crystal; space group; case; theory; remark; result; expt.
MgGa2SiN4; I-42m; at 6 GPa; r2SCAN; -; "a 4.499 angstrom; c-axis length 8.406 angstrom; calculated density 4.839 g cm⁻³; mean nearest-neighbour distance 1.825 angstrom; minimum first-shell coordination distance d_min of Si 1.738 angstrom; longest Si–neighbour distance in the first coordination sphere 1.738 angstrom"; -
Ac4Se3STe2; Cm; +0.5% uniaxial strain along [010]; PBEsol; -; "a 17.97 angstrom; lattice constant b 4.991 angstrom; c-axis length 8.600 angstrom; calculated density 7.023 g cm⁻³; mean nearest-neighbour distance 3.069 angstrom; minimum first-shell coordination distance d_min of S 2.934 angstrom"; -
Sc3AlGeO8; Cm; -; r2SCAN; doubtful: two programs disagree under PBEsol; a 11.76 angstrom; -
Rb2N3I; P4/mbm; -; HSE06; -; "a 6.340 angstrom; c-axis length 8.170 angstrom; calculated density 3.437 g cm⁻³; mean nearest-neighbour distance 2.274 angstrom"; -
PbSn2Te2Se; C2; -; r2SCAN; -; "a 7.693 angstrom; lattice constant b 13.76 angstrom; c-axis length 7.729 angstrom; cell angle beta (conventional cell) 109.8 °"; -
hafnon (HfSiO4); -; P = 20 GPa; r2SCAN; -; "a 6.389 angstrom; c-axis length 5.855 angstrom; calculated density 7.519 g cm⁻³; mean nearest-neighbour distance 1.669 angstrom; minimum first-shell coordination distance d_min of O 1.595 angstrom; longest O–neighbour distance in the first coordination sphere 1.595 angstrom"; "HfSiO4 (hafnon, zircon type, I41/amd) at ambient pressure: density = 7 g/cm³; HfSiO4 (zircon-type tetragonal, I41/amd): a = 6.572, c = 5.963 Å (earlier structure determination)"
Ca2Au2PSb; P3m1; at 2 GPa; r2SCAN; -; "a 4.450 angstrom; c-axis length 7.865 angstrom; calculated density 7.717 g cm⁻³; mean nearest-neighbour distance 2.767 angstrom; minimum first-shell coordination distance d_min of P 2.574 angstrom; longest P–neighbour distance in the first coordination sphere 2.574 angstrom"; -
intermetallic Ti2Co; I4/mmm; P = 8 GPa; r2SCAN; -; "a 2.954 angstrom; c-axis length 9.426 angstrom; calculated density 6.246 g cm⁻³; mean nearest-neighbour distance 2.551 angstrom; minimum first-shell coordination distance d_min of Co 2.551 angstrom; longest Co–neighbour distance in the first coordination sphere 2.551 angstrom"; -
zirconium indium nitride Zr2InN; R3m; -; r2SCAN; -; "a 3.283 angstrom; c-axis length 22.49 angstrom; calculated density 7.387 g cm⁻³; mean nearest-neighbour distance 2.484 angstrom"; Zr2InN (P63/mmc): density = 7.53 g/cm³ (theoretical density from lattice parameters)
SrCaCdAsSb; Cmc2_1; -; HSE06; -; "a 4.521 angstrom; lattice constant b 17.20 angstrom; c-axis length 7.630 angstrom; calculated density 4.889 g cm⁻³; mean nearest-neighbour distance 2.886 angstrom; minimum first-shell coordination distance d_min of Sb 2.942 angstrom"; -
lead selenide PbSe2; Pnnm; -; HSE06; -; "a 5.704 angstrom; lattice constant b 7.383 angstrom; c-axis length 4.591 angstrom; calculated density 6.274 g cm⁻³; mean nearest-neighbour distance 2.595 angstrom; average distance from Se to the nearest atom 2.356 angstrom"; -
RbCdSbBr3Cl3; P1; -0.8% uniaxial strain along [100]; r2SCAN; -; "a 6.972 angstrom; lattice constant b 7.070 angstrom; c-axis length 7.389 angstrom; calculated density 3.480 g cm⁻³; mean nearest-neighbour distance 2.759 angstrom; minimum first-shell coordination distance d_min of Sb 2.649 angstrom"; -
magnesium lanthanum indium silicide Mg2LaInSi; I4mm; -; r2SCAN; -; "a 4.451 angstrom; c-axis length 12.11 angstrom; calculated density 4.573 g cm⁻³; mean nearest-neighbour distance 2.824 angstrom"; -
lithium copper aluminum selenide LiCuAl2Se4; I-42m; -; HSE06; -; "a 5.515 angstrom; c-axis length 11.73 angstrom; calculated density 4.100 g cm⁻³; mean nearest-neighbour distance 2.425 angstrom"; -
intermetallic MnPd2Sn; Fm-3m; -; r2SCAN; -; "a 6.390 angstrom; calculated density 9.837 g cm⁻³; mean nearest-neighbour distance 2.767 angstrom"; a = 6.383 Å (L2_1)
Cs3NaMoWO8; P3m1; -; HSE06; -; "a 6.422 angstrom; c-axis length 8.298 angstrom; calculated density 4.647 g cm⁻³; mean nearest-neighbour distance 2.093 angstrom"; -
Ga5Al2P4As3; R3m; -; r2SCAN; -; "a 3.924 angstrom; c-axis length 67.29 angstrom; calculated density 4.171 g cm⁻³; mean nearest-neighbour distance 2.385 angstrom"; -
intermetallic Ti2Sn; P6_3/mmc; -; r2SCAN; -; "a 4.730 angstrom; c-axis length 5.621 angstrom; calculated density 6.540 g cm⁻³; mean nearest-neighbour distance 2.757 angstrom; minimum first-shell coordination distance d_min of Ti 2.731 angstrom; longest Ti–neighbour distance in the first coordination sphere 3.071 angstrom"; a = 4.65 Å (hP6)
MgZnPtO4; Imma; -; r2SCAN; -; "a 5.913 angstrom; lattice constant b 6.126 angstrom; c-axis length 8.487 angstrom; calculated density 7.536 g cm⁻³; mean nearest-neighbour distance 1.986 angstrom; average nearest-neighbor distance around Zn (CN = 4) 1.992 angstrom"; -
L12 Pd3Sn; -; -; r2SCAN; -; "a 4.001 angstrom; calculated density 11.36 g cm⁻³; mean nearest-neighbour distance 2.829 angstrom; minimum first-shell coordination distance d_min of Sn 2.829 angstrom; longest Sn–neighbour distance in the first coordination sphere 2.829 angstrom"; a = 3.978 Å (296 K, powder XRD)
chalcopyrite MgSnP2; -; +1.2% [110] uniaxial strain; r2SCAN; -; "a 5.936 angstrom; c-axis length 11.41 angstrom; calculated density 3.385 g cm⁻³; mean nearest-neighbour distance 2.527 angstrom; minimum first-shell coordination distance d_min of Mg 2.548 angstrom; longest Mg–neighbour distance in the first coordination sphere 2.558 angstrom"; -
SrCa5Te6; C2/m; -; r2SCAN; -; "a 7.885 angstrom; lattice constant b 13.66 angstrom; c-axis length 7.884 angstrom; calculated density 4.373 g cm⁻³; mean nearest-neighbour distance 3.181 angstrom; cell angle beta (conventional cell) 109.5 °"; -
Hg4Se3S; Amm2; -3% [010] uniaxial strain; r2SCAN; -; "a 4.385 angstrom; lattice constant b 10.32 angstrom; c-axis length 10.55 angstrom; calculated density 7.452 g cm⁻³; mean nearest-neighbour distance 2.598 angstrom; minimum first-shell coordination distance d_min of S 2.546 angstrom"; -
intermetallic PdNi2; Fmmm; -; r2SCAN; -; "a 3.744 angstrom; lattice constant b 3.738 angstrom; c-axis length 10.40 angstrom; calculated density 10.22 g cm⁻³; mean nearest-neighbour distance 2.479 angstrom; average nearest-neighbor distance around Pd (CN = 12) 2.632 angstrom"; -
molybdenum phosphide MoP; P-6m2; ε_biax = +1.5% in the (0001) plane; r2SCAN; -; "a 3.284 angstrom; c-axis length 3.153 angstrom; calculated density 7.156 g cm⁻³; mean nearest-neighbour distance 2.466 angstrom; minimum first-shell coordination distance d_min of P 2.466 angstrom; longest P–neighbour distance in the first coordination sphere 2.466 angstrom"; "unstrained MoP (P-6m2): density = 7.34 g/cm³; unstrained MoP (hP2, P-6m2): a = 3.23 Å"
1T-HfSe2; P-3m1; -; r²SCAN+D3(BJ); -; "a 3.744 angstrom; c-axis length 6.199 angstrom; calculated density 7.425 g cm⁻³; mean nearest-neighbour distance 2.662 angstrom; minimum first-shell coordination distance d_min of Hf 2.662 angstrom; longest Hf–neighbour distance in the first coordination sphere 2.662 angstrom"; a = 3.75, c = 6.16 Å (X-ray diffraction), density = 7.46 g/cm³
titanium tantalum silicide Ti3Ta3Si4; Amm2; -; r2SCAN; -; "a 3.439 angstrom; lattice constant b 9.413 angstrom; c-axis length 9.458 angstrom; calculated density 8.664 g cm⁻³; mean nearest-neighbour distance 2.502 angstrom"; -
Ga4PSb3; Cm; -2.4% biaxial strain in the (001) plane; r2SCAN; -; "a 15.28 angstrom; lattice constant b 4.103 angstrom; c-axis length 7.319 angstrom; calculated density 5.454 g cm⁻³; mean nearest-neighbour distance 2.491 angstrom; minimum first-shell coordination distance d_min of Ga 2.398 angstrom"; -
RuHCl6; C2/m; P = 2 GPa; r²SCAN+rVV10; -; "a 5.911 angstrom; lattice constant b 10.03 angstrom; c-axis length 5.876 angstrom; calculated density 3.258 g cm⁻³; mean nearest-neighbour distance 1.995 angstrom; average distance from the Ru site to its 6 nearest neighbors 2.295 angstrom"; -
Hf2GeS4Se2; Cm; -0.5% uniaxial strain along [010]; r²SCAN+D3(BJ); -; "a 6.400 angstrom; lattice constant b 10.77 angstrom; c-axis length 6.072 angstrom; calculated density 5.682 g cm⁻³; mean nearest-neighbour distance 2.406 angstrom; minimum first-shell coordination distance d_min of S 2.271 angstrom"; -
C2N2; Pbca; P = 3 GPa; HSE06+D3; -; "a 5.648 angstrom; lattice constant b 6.705 angstrom; c-axis length 5.813 angstrom; calculated density 1.570 g cm⁻³; mean nearest-neighbour distance 1.151 angstrom; minimum first-shell coordination distance d_min of C 1.151 angstrom"; -
Ga4Sn2TeS; I-4; -; r2SCAN; -; "a 6.014 angstrom; c-axis length 12.12 angstrom; calculated density 5.121 g cm⁻³; mean nearest-neighbour distance 2.548 angstrom"; -